cubic SrF2 was studied in SCAN, where its elastic stiffness coefficient c33 equals 136 GPa, its elastic stiffness coefficient c44 equals 35.7 GPa and its elastic stiffness coefficient c66 equals 35.7 GPa. When it is measured, the C44 is 31.87 GPa (single crystal, 300 K).

Within HSE, Tm2S3 (Ia-3) (on the r2SCAN structure) (remark: 4f levels left out) is found to have a computed electronic band gap of 3.19 eV. In the lab, Tm2S3 (cubic) shows a band gap of 2.43 eV.

Within r2SCAN+D3, ferroelectric NaNO2 is found to have a G (polycrystalline average) of 13.3 GPa, an orientation-averaged Young's modulus of 35.1 GPa, an effective isotropic Poisson ratio of 0.321, an elastic stiffness coefficient c11 of 40.4 GPa, an elastic stiffness coefficient c12 of 27.9 GPa and an elastic stiffness coefficient c13 of 11.6 GPa.

Within MS2, α-Y is found to have a lattice constant a of 3.639 Å and a lattice constant c of 5.808 Å. As measured, Y (P63/mmc) has a = 3.648, c = 5.732 Å (hcp).